DFT results

SnReS2Te2 (Imm2) | r²SCAN | mean atomic volume: 28.0 Å3/atom
BiSbTe3 (R3m) | PET-OMat-S+D3(BJ) (machine-learned potential) | mean atomic volume: 32.9 Å3/atom
tin hafnium oxide (SnHf3O8) (P3m1), -2% (10-10) biaxial strain | MACE-MPA-0+D3(BJ) (machine-learned potential) | mean atomic volume: 28.8 Å3/atom
lead cadmium sulfide (PbCd2S3) (Cmmm) | WC | mean atomic volume: 24.6 Å3/atom
tin silicide (SnSi9) (R3m) | PET-MAD-S 1.6 (machine-learned potential) | mean atomic volume: 21.5 Å3/atom
copper zirconate (R3) | PBEsol (remark: not the ground state) | mean atomic volume: 11.3 Å3/atom
In-Ga compound In3Ga (Cmmm) | r²SCAN | mean atomic volume: 24.2 Å3/atom
scandium indium gallium oxide (Sc2InGaO6) (R3), uniaxial strain ∥ [11-20]: -2.25% | PBE | mean atomic volume: 11.7 Å3/atom
Cu2Mn2GeSb (Pmm2) | PET-OMat-S (machine-learned potential) | mean atomic volume: 15.6 Å3/atom
Hg5Se2Te3 (R3m) | SevenNet-l3i5 (machine-learned potential) | mean atomic volume: 34.5 Å3/atom
NiPd2Ge2Si (P-4m2), -2.4% (001) biaxial strain | SevenNet-l3i5 (machine-learned potential) | mean atomic volume: 15.1 Å3/atom
CsCl-type ruthenium aluminide, at 7.5 GPa | PET-MAD-S 1.6 (machine-learned potential) | mean atomic volume: 12.8 Å3/atom [observed: RuAl (Pm-3m) at ambient pressure: volume = 13.39 Å³/atom (diffraction)]
SnGe4SeTe4 (Cm), -3% (100) biaxial strain | rVV10 | mean atomic volume: 29.2 Å3/atom
magnesium cadmium oxide (MgCd3O4) (P-43m) | PBE | mean atomic volume: 15.7 Å3/atom
TaNbMo2Co8 (P3m1), +1% uniaxial strain along [1-100] | PBEsol | mean atomic volume: 12.0 Å3/atom
SiSn (Pm-3m) | GFN1-xTB (tight binding) | mean atomic volume: 17.2 Å3/atom
barium germanate (Amm2) | PBE | mean atomic volume: 15.1 Å3/atom
SnSi2O6 (C222) | PBEsol | mean atomic volume: 16.2 Å3/atom
tantalum tungsten silicide (TaWSi4) (C2/m) | PBE | mean atomic volume: 14.2 Å3/atom
beta-germanium nitride, +1% (0001) biaxial strain | PBE | mean atomic volume: 12.9 Å3/atom
Sr-Ca-Ni compound Sr4Ca3Ni3 (P63mc) | PBE | mean atomic volume: 31.8 Å3/atom
thiospinel tricobalt tetrasulfide, uniaxial strain ∥ [001]: -0.75% | MACE-MPA-0 (machine-learned potential) | mean atomic volume: 14.2 Å3/atom [observed: unstrained Co3S4 (Fd-3m): volume = 14.84 Å³/atom (diffraction)]
MgHgCd3S5 (R3m) | PET-OMat-S (machine-learned potential) | mean atomic volume: 25.7 Å3/atom
gallium aluminum nitride (Ga2AlN3) (P3m1), +2% (11-20) biaxial strain | PBEsol | mean atomic volume: 11.4 Å3/atom